With DFT (PBEsol), we obtain for FeZnTe2 [P-4m2] a mean atomic volume of 26.6 Å3/atom.

With PET-MAD-S 1.6 (machine-learned potential), we obtain for WGeSiO6 [P2] (+1% biaxial strain in the (001) plane) a mean atomic volume of 15.7 Å3/atom.

In experiments on unstrained La2CuO4 (Cmce), the volume is 13.58 Å³/atom (diffraction). Calculations on T′-La2CuO4 [I4/mmm] (+1.5% uniaxial strain along [100]) with PET-OMAD-S (machine-learned potential) yield a mean atomic volume of 14.3 Å3/atom.

Calculations on W3Ta5 [P2/m] with EAM (force field) yield a mean atomic volume of 17.1 Å3/atom.

With DFT (PBE), we obtain for In2GaAlN4 [Cm] (uniaxially strained by +0.75% along [100]) a mean atomic volume of 13.5 Å3/atom.

Calculations on In3Ga5N8 [Pm] (under biaxial strain of +0.5% in the (001) plane) with PW91 yield a mean atomic volume of 13.5 Å3/atom.

With PBE+U, we obtain for Eu2CdSi3 [Fddd] a mean atomic volume of 24.0 Å3/atom.

With DFT (r2SCAN), we obtain for HfRhGe [P-62m] (-3% biaxial strain in the (10-10) plane) a mean atomic volume of 15.8 Å3/atom.